Cd2IP3 in C2/c / a calculation of effective masses (r2SCAN on HSE06's structure, without spin-orbit coupling) / mean hole mass 0.70 mₑ / density-of-states mass of the electrons 0.48 mₑ / electron mass in the lightest direction 0.24 mₑ / electron mass in the heaviest direction 0.37 mₑ / electrons' distance to the next band at their edge 0.97 eV / density-of-states mass of the holes 1.09 mₑ
AlAu2 in Pnma / r2SCAN, from the optical spectrum / plasma energy of the free electrons 6.04 eV
Hg4Pd in Im-3m / r2SCAN / phonon-limited resistivity at 300 K along the best direction in r2SCAN 25.91 μΩ cm
epsilon-titanium hydride in I4/mmm / r2SCAN / phonon-limited resistivity at 300 K 23.0 μΩ cm; vs experimental value: TiH2 (Fm-3m): resistivity 71 μΩ cm (polycrystal, 298 K, AC impedance at 10 Hz)
Na2PbSr in P6_3/mmc / r2SCAN / calculated band gap 0.00 eV
HfSc3Se5 in Cm / r2SCAN+rVV10 / density 6.07 g/cm³ / cohesive energy 5.42 eV/atom / states at Fermi level 0.395 per eV per atom
MgSn4Te5 in P3m1 / r2SCAN / formation energy -0.40 eV/atom
Hg2GeO4 in Fddd / DD-r2SCANH with spin-orbit coupling / calculated band gap 3.16 eV